Computed values

We ran HSE06 hybrid DFT on stillwellite-type strontium borophosphate [No. 154] and found that its strong-absorption edge at α = 10 × 10⁴ cm⁻¹ is 9.362 eV, its optical reflectance for 589 nm light is 5.612 %, its real refractive index (589 nm) is 1.621, its imaginary part of the refractive index at 589 nm is 0.000, its real refractive index (193 nm) is 1.738 and its imaginary part of the refractive index at 193 nm is 0.000.
We ran r2SCAN meta-GGA on AlLuZnSe₄ [No. 82] (remark: without LO-TO splitting) and found that its highest optical phonon frequency at Γ is 365 cm⁻¹.
When Li2ZnBr2I2 [P1] (+2% uniaxial strain along [010]) is calculated with r2SCAN meta-GGA, the CBM effective mass is 0.42 mₑ.
We ran PET-OMat-S (machine-learned potential) on HgPb₂SeTe₂ [No. 139] (remark: without LO-TO splitting) and found that its highest optical phonon frequency at Γ is 162 cm⁻¹.
We ran DFT (PBEsol) on InZn₂LaMg [No. 22] (atomic ordering with F222 symmetry) and found that its average DOS within approximately ±0.4 eV of the Fermi level is 0.560 states/eV per atom and its relative energy vs. I-4m2 ordering is 12.55 meV per atom.
We ran HISS on Al₈Fe₄La [No. 139] (at 5 gigapascals) and found that its magnetic moment per atom is 0.74 Bohr magnetons per atom.
We ran DFT (PBEsol) on thallium monotelluride (TlTe) [No. 140] (remark: without LO-TO splitting) and found that its highest optical phonon frequency at Γ is 144 cm⁻¹.
When BiN₂F₅ [No. 71] is calculated with PBEsol0, the computed band-gap energy is 5.15 eV.
We ran PBEsol+DMFT on CuZn₇O₈ [No. 123] and found that its largest long-lived d-shell local moment in the paramagnetic state is 0.923 μB and its largest instantaneous d-shell moment m_inst is 0.962 μB.
We ran DFT-LDA on W₂TaS₂Se₄ [No. 156] and found that its average DOS within approximately ±0.2 eV of the Fermi level is 0.466 states/eV per atom.
We ran DFT (PBEsol) on Hf₃Si₂N [No. 164] and found that its ΔE_f is -0.88 eV/atom.
When chalcopyrite CuBSe₂ (at 6 gigapascals) is calculated with r2SCAN meta-GGA, the harmonic mean of the directional hole effective masses is 0.375 mₑ.
When hafnium silicate (HfSiO₄) [No. 65] ((010) in-plane biaxial strain of +1.2%) is calculated with DFT-LDA, the harmonic mean of the directional hole effective masses is 1.620 mₑ.
When Al₂Fe₃Si [No. 164] ((0001) in-plane biaxial strain of +2%) is calculated with DFT (PBEsol), the average DOS within approximately ±0.2 eV of the Fermi level is 0.919 states/eV per atom, the spin polarisation of the electronic states near the Fermi level is -40.86 %, the highest spin magnetic moment among all atomic sites is 0.412 μB and the average in-plane stress (tensile positive) is 8.992 GPa.
When Sc6Al2O [Fm-3m] is calculated with r2SCAN meta-GGA, the average DOS within approximately ±0.2 eV of the Fermi level is 1.022 states/eV per atom, the arithmetic mean of the Voigt and Reuss shear moduli is 50.56 GPa, the aggregate Young's modulus Y (VRH) is 126.3 GPa, the C11 is 127.9 GPa, the C12 is 61.81 GPa and the C44 is 67.25 GPa.
When TbSF [No. 129] is calculated with SevenNet-0 (machine-learned potential), the atomic volume is 16.6 Å^3/atom. Measurements on it find a volume of 16.55 Å³/atom (diffraction).
We ran HSE06 hybrid DFT on Sn₃ZnMg₂O₆ [No. 8] and found that its computed E_g^dir is 2.783 eV and its harmonic mean of the directional hole effective masses is 0.792 mₑ.
When CuNi₂Rh₄Co [No. 99] (at the lattice parameters of CoPt₄Ni₂Cu) is calculated with DFT (PBEsol), the mean nearest-neighbour (NN) spacing is 2.595 Å and the average Rh-site bond length (12 nearest neighbors) is 2.640 Å.
When HgSr₂Ge [No. 221] is calculated with DFT (PBEsol) (remark: doubtful: two programs disagree under PBEsol), the real refractive index (193 nm) is 0.903.
When SnZnRb₂Te₄ [No. 121] is calculated with DFT (PBEsol), the atomic volume is 34.0 Å^3/atom.
We ran r2SCAN meta-GGA on MoTiGe [No. 62] (uniaxial strain ∥ [010]: +2%) and found that its average DOS within approximately ±0.4 eV of the Fermi level is 0.490 states/eV per atom, its E_strain is 2.975 meV per atom and its uniaxial stress (+ tensile, − compressive) is 2.986 GPa.
When ZnMnF₄ [No. 2] is calculated with HSE06 hybrid DFT (remark: not the ground state), the bulk modulus K is 91 GPa.
We ran DFT (PBEsol) on Ti₂PbBaO₆ [No. 38] (uniaxial strain ∥ [010]: +0.8%) and found that its E_strain is 0.479 meV per atom and its uniaxial stress (+ tensile, − compressive) is 1.706 GPa.
When ZnCd₃SeTe₃ [No. 156] is calculated with r2SCAN meta-GGA, the strong-absorption edge at α = 10 × 10⁴ cm⁻¹ is 2.566 eV, the optical reflectance for 589 nm light is 24.87 %, the real refractive index (589 nm) is 2.974, the imaginary part of the refractive index at 589 nm is 0.202, the real refractive index (193 nm) is 1.618 and the imaginary part of the refractive index at 193 nm is 2.129.